DFT results

Within DFT (PBEsol), GeSi3O8 [C2, monoclinic] (at 9 GPa) is found to have a volume of 11 Å³/atom.

GeSi5 [Imm2, orthorhombic] was studied in GFN1-xTB (tight binding), where its volume equals 22 Å³/atom.

rock-salt indium nitride [Fm-3m, cubic] was studied in RPBE, where its volume equals 13 Å³/atom. Measurements on InN (P63mc) find a volume of 15.39 Å³/atom (diffraction).

MnCo [Pm-3m] was studied in MEAM (force field), where its volume equals 11 Å³/atom.

TaSiC2 [P3m1, trigonal] was studied in DFT (PBEsol), where its volume equals 12 Å³/atom.

Within PET-MAD-S 1.6 (machine-learned potential), rock-salt germanium selenide [Fm-3m, cubic] is found to have a volume of 22 Å³/atom. Experimentally, GeSe (Pnma) has a volume of 22.57 Å³/atom (diffraction).

Within PET-OMAD-S (machine-learned potential), PbBr2 (lead bromide) [P42/mnm, tetragonal] is found to have a volume of 37 Å³/atom. Measurements on PbBr2 (Pnma) find a volume of 30.32 Å³/atom (diffraction).

Within r2SCAN+D3(BJ), ScSbSeTe2 [P21/m, monoclinic] (-3% biaxial strain in the (001) plane) is found to have a volume of 29 Å³/atom.

Within DFT (r2SCAN), Pb2SeS [P-4m2, tetragonal] is found to have a volume of 38 Å³/atom.

AgInCl4 [C2/m, monoclinic] was studied in PET-OMAD-S+D3(BJ) (machine-learned potential), where its volume equals 23 Å³/atom.

Within DFT (PBEsol), Ta5SbAs3 [Cm, monoclinic] (+2% biaxial strain in the (001) plane) is found to have a volume of 19 Å³/atom.

NaI [Fm-3m] was studied in r2SCAN+D4, where its volume equals 33 Å³/atom. As measured, NaI (Fm-3m) has a volume of 33.90 Å³/atom (diffraction).

ZrO2 [P42/nmc] (-1.5% uniaxial strain along [110]) was studied in PET-MAD-S 1.6 (machine-learned potential), where its volume equals 11 Å³/atom. When unstrained ZrO2 (P42/nmc) is measured, the volume is 11.16 Å³/atom (diffraction).

Within DFT (PBEsol), HfSi5N8 [I-4, tetragonal] is found to have a volume of 10 Å³/atom.

Mn3AlC [Pm-3m, cubic] was studied in MACE-MPA-0 (machine-learned potential), where its volume equals 11 Å³/atom.

SnGe3 [P3m1] was studied in SevenNet-l3i5 (machine-learned potential), where its volume equals 27 Å³/atom.